Calculated properties

Ni3Sn4 (C2/m) was studied in OFR2, where its lattice constant a equals 12.094 Å, its lattice constant b equals 4.040 Å, its lattice constant c equals 5.191 Å and its cell angle β equals 105.15 degrees. Measurements on Ni3Sn4 (C2/m) find a = 12.214, b = 4.06, c = 5.219 Å (diffraction, on the paper's own axes).
Within PBEsol, perovskite YTiO₃ (Pnma) is found to have a spin moment of Ti of 0.60 μB. In the lab, YTiO3 (Pnma) shows an ordered moment of 0.753 μB (for Ti, 2 K, neutron powder diffraction).
Within HISS, monoclinic CsBiGeS₄ (P2₁/c) (on the r2SCAN+rVV10 structure) is found to have a calculated least direct gap of 3.08 eV.
Within B3LYP, KH3Se2O6 (Pbcn) (on the r2SCAN+rVV10 structure) is found to have a calculated band gap of 6.4 eV. In the lab, it shows an optical gap of 4.9 eV (single crystal, 298 K, approximate value, optical absorption edge).
Within an optimally tuned hybrid with spin-orbit coupling, Cu3PS4 (Pmn21) (on the r2SCAN structure) is found to have a calculated least direct gap of 2.44 eV.
cubic MnIrSn (F4̄3m) was studied in PBE, where its spin moment of Mn equals 3.51 μB.
Fe2CoGa (F-43m) was studied in revPBE, where its lattice constant a equals 5.777 Å.
titanite-type CaSi₂O₅ was studied in r²SCAN, where its isotropic shear modulus equals 76.6 GPa, its isotropic Young's modulus equals 201 GPa, its isotropic Poisson's ratio equals 0.315, its elastic constant C11 equals 276 GPa, its elastic constant C12 equals 92.0 GPa and its elastic constant C13 equals 95.8 GPa.
Within revPBE+D3, orthorhombic RbSb (P2₁2₁2₁) is found to have a volume of 42 Å³ per atom. In the lab, it shows a volume of 42.17 Å³/atom (diffraction).
Within r²SCAN, cubic cesium lead trichloride (Pm3̄m) is found to have an isotropic shear modulus of 10.5 GPa, an isotropic Young's modulus of 27.6 GPa, an isotropic Poisson's ratio of 0.314, an elastic constant C11 of 57.4 GPa, an elastic constant C12 of 8.4 GPa and an elastic constant C13 of 8.4 GPa. In experiments on CsPbCl3 (Pm-3m), the shear modulus is 5.67 GPa (cubic perovskite, single crystal, 323 K, isotropic Hill average from single-crystal elastic constants, ultrasonic pulse) and the Poisson's ratio is 0.373 (cubic perovskite, single crystal, 323 K, isotropic Hill average from single-crystal elastic constants, ultrasonic pulse).
Ca3Al2Si3O12 (Ia-3d) was studied in SCAN, where its formation energy equals -3.3 eV per atom. Experiment gives Ca3Al2Si3O12 (Ia-3d) a formation enthalpy of -6642.9 kJ/mol (grossular, 298 K).
Within revPBE, beta-Ti₃Au is found to have a formation energy of -0.4 eV per atom.